(010)-oriented Pb2Cd2S3Te surface [Cm], 10.2 Å thick by HSEsol+SOC (remark: doubtful: the cells may differ in a second way, such as a distortion that only some of them made, so their differences needn't come from the stated change) => calculated VBM–CBM gap 1.42 eV
HgSn3SbAs [P2_1/m] by BEEF-vdW => calculated VBM–CBM gap 0.00 eV
YPdGa [Pnma] by r2SCAN+SOC => calculated VBM–CBM gap 0.00 eV
(0001)-oriented TaRh3 surface [P6_3/mmc], 8.8 Å thick by DFT-HSE06 => calculated VBM–CBM gap 0.00 eV
(100)-oriented GaAl2N3 surface [C2/m], 6.2 Å thick by DFT-HSE06 => calculated VBM–CBM gap 2.84 eV [expt.: GaAl2N3 (alloy, P63mc): band gap = 4.87 eV (film, optical transmittance and reflectance)]
SrNi2Ge2 [Fmmm] by DFT-HSE06 => calculated VBM–CBM gap 0.00 eV [expt.: SrNi2Ge2 (ThCr2Si2 type, I4/mmm): band gap = 0 eV (a metal, no gap)]
Ti4Ag3 [I4/mmm] by r2SCAN+rVV10 => calculated VBM–CBM gap 0.00 eV
(11-20)-oriented HNiOCl surface [P6_3mc], 6.6 Å thick by DFT-HSE06 => calculated VBM–CBM gap 4.21 eV
Mg3Zr4 [P63/m], (0001) surface, 5.0 Å film by rev-vdW-DF2 => calculated VBM–CBM gap 0.00 eV
MnFe4PtNi4 [P4mm] by DFT-r2SCAN => calculated VBM–CBM gap 0.00 eV
(11-20)-oriented Hg3ZnTe4 surface [R3m], 4.5 Å thick by DFT-HSE06 => calculated VBM–CBM gap 2.18 eV
(100)-oriented InGa3Al2P6 surface [C2], 17.6 Å thick by N12-SX => calculated VBM–CBM gap 1.89 eV
(100)-oriented calcium metaplumbate surface [Pnma], 8.9 Å thick by r2SCAN+rVV10 => calculated VBM–CBM gap 1.01 eV
(110)-oriented InGaSb2 surface [Pmn2_1], 8.7 Å thick by HLE17 => calculated VBM–CBM gap 0.64 eV [expt.: bulk Ga0.5In0.5Sb (alloy, F-43m): band gap = 0.34 eV]
(0001)-oriented PtPd3Bi8 surface [R-3], 11.7 Å thick by optB86b-vdW => calculated VBM–CBM gap 0.00 eV
ScNiAlN [P4/nmm] by DFT-HSE06 => calculated VBM–CBM gap 0.00 eV
BaCaCdPBi [Cmc2_1] by DFT-r2SCAN => calculated VBM–CBM gap 0.61 eV
Y2CoNi3Si3Ge [P-4m2] by PBEsol+DMFT => calculated VBM–CBM gap 0.00 eV
Ba2Au [I4/mcm], (100) surface, 7.8 Å film by DFT-PBEsol => calculated VBM–CBM gap 0.00 eV
La2RhPdGe4 [Amm2] by optB88-vdW => calculated VBM–CBM gap 0.00 eV
(10-10)-oriented Rb2LiTiCl6 surface [P-3m1], 18.1 Å thick by SOGGA => calculated VBM–CBM gap 0.00 eV
CdZn4O5 [I-4] by DFT-HSE06 => calculated VBM–CBM gap 1.98 eV
Ta2WMn [Pmma] by DFT (LDA) => calculated VBM–CBM gap 0.00 eV
(110)-oriented Ir5Pt surface [P4/mmm], 7.7 Å thick by DFT-HSE06 => calculated VBM–CBM gap 0.00 eV